Simulation summary

In experiments on Ba2Cu3O4Cl2 (I4/mmm), the ordered moment is 0.61 μB (for Cu, the larger of two copper sites' nearly equal moments, at 5 K, by neutron diffraction, on a powder). We ran optB88-vdW on Ba2Cu3O4Cl2 [I4/mmm] and found that its spin magnetic moment μS on the copper atom is 0.43 μB.
Measurements on Rb5Li6B11O22 (C2) find a volume of 12.34 Å³/atom (153 K, diffraction). When Rb5Li6B11O22 [C2] is calculated with r2SCAN+D3, the volume per atom is 12.2 Å³/atom.
When half-Heusler MnNiSb is calculated with r2SCAN, the heat of formation is -0.38 eV per atom.
In experiments on Sb2S3 (Pnma), a = 11.311, b = 3.839, c = 11.223 Å (diffraction, on the paper's own axes). When stibnite (Sb₂S₃) is calculated with PBE, the lattice constant a is 12.226 angstrom, the b-axis length is 3.873 angstrom and the cell parameter along the c axis is 11.242 angstrom.
In experiments on RbH (Fm-3m), the volume is 27.50 Å³/atom (diffraction). When rock-salt RbH is calculated with HSE06, the volume per atom is 27.3 Å³/atom.
In the lab, NbS2Cl2 (C2/m) shows a band gap of 1.89 eV (single crystal, 298 K, indirect, optical absorption). When NbS2Cl2 [C2/m] is calculated with rev-vdW-DF2, the computed Eg is 1.33 eV.
As measured, CuSe (P63/mmc) has a volume of 19.31 Å³/atom (diffraction). When hexagonal CuSe is calculated with PBEsol, the volume per atom is 19.4 Å³/atom.
In the lab, AgBiP2S6 (P-1) shows a = 6.383, b = 7.144, c = 9.537 Å (single crystal, 298 K, single-crystal X-ray diffraction, on the paper's own axes). When AgBiP₂S₆ [No. 2] is calculated with MS2 (remark: it relaxed far from the starting structure), the lattice constant a is 6.438 angstrom, the b-axis length is 7.404 angstrom, the cell parameter along the c axis is 9.849 angstrom, the unit-cell parameter α is 95.01 °, the β angle is 89.61 ° and the interaxial angle gamma is 97.00 °.
When wakefieldite (CeVO₄) is calculated with PBE+U, the elastic constant C33 is 270 GPa, the elastic constant C44 is 38.9 GPa and the elastic constant C66 is 12.7 GPa.
When C14 TiCr2 [P63/mmc] is calculated with PBE, the spin magnetic moment μS on the titanium atom is 0.00 μB and the spin magnetic moment μS on the chromium atom is 0.00 μB.
As measured, AlP (F-43m) has a zone-centre TO phonon of 439.4 cm⁻¹ (zincblende, single crystal). When zinc-blende AlP [F-43m] is calculated with HSEsol (remark: without LO-TO splitting), the maximum zone-center phonon frequency (no LO-TO splitting) is 448 cm^-1.
Measurements on PtSb2 (Pa-3) find a formation enthalpy of -159.6 kJ/mol (powder, high-temperature direct synthesis calorimetry). We ran r2SCANh on geversite (PtSb₂) and found that its heat of formation is -0.59 eV per atom.
Experiment gives ScNi2 (Fd-3m) a formation enthalpy of -129 kJ/mol (give or take 0.024, by direct synthesis calorimetry). We ran r2SCAN on ScNi2 [Fd-3m] and found that its heat of formation is -0.49 eV per atom.
When NaBa2Cu3S5 [C2/m] (on the r2SCAN structure) is calculated with r2SCAN0, the computed Eg is 2.40 eV.
We ran r2SCAN+D4 on InAlP₂ [No. 122] and found that its volume per atom is 22.7 Å³/atom.
Experimentally, Bi4Ge3O12 (I-43d) has a volume of 15.34 Å³/atom (diffraction). When Bi4Ge3O12 [I-43d] is calculated with PBE+D3, the volume per atom is 15.5 Å³/atom.
In the lab, CdIn2Te4 (I-4) shows a band gap of 1.2 eV (295 K, photocurrent spectroscopy). When defect chalcopyrite CdIn₂Te₄ [No. 82] is calculated with r2SCANh, the computed Eg is 1.84 eV.
We ran rev-vdW-DF2 on VCo₃ [No. 194] and found that its net magnetization is 0.00 μB/atom.
Experiment gives CuSO4·5H2O (P-1) a volume of 8.72 Å³/atom (diffraction). We ran r2SCAN on blue vitriol (CuSO₄·5H₂O) and found that its volume per atom is 8.5 Å³/atom.
We ran r2SCAN on M'-type YTaO₄ and found that its energy of cohesion is 7.47 eV per atom.
We ran vdW-DF2 on C40 VSi2 [P6422] and found that its net magnetization is 0.00 μB/atom.
We ran PBEsol on KV₄O₁₀ [No. 63] (remark: without LO-TO splitting) and found that its maximum zone-center phonon frequency (no LO-TO splitting) is 1058 cm^-1.
Measurements on RhGa (Pm-3m) find a volume of 13.55 Å³/atom (diffraction). We ran PET-OMATPES (a learned potential that was trained on r2SCAN), at its own relaxed structure and not DFT's on B2 RhGa [Pm-3m] and found that its volume per atom is 13.6 Å³/atom.
In the lab, CaMgSi (Pnma) shows a = 7.441, b = 4.41, c = 8.292 Å (100 K, diffraction, on the paper's own axes). When CaMgSi [No. 62] is calculated with r2SCAN0, the lattice constant a is 7.469 angstrom, the b-axis length is 4.431 angstrom and the cell parameter along the c axis is 8.259 angstrom.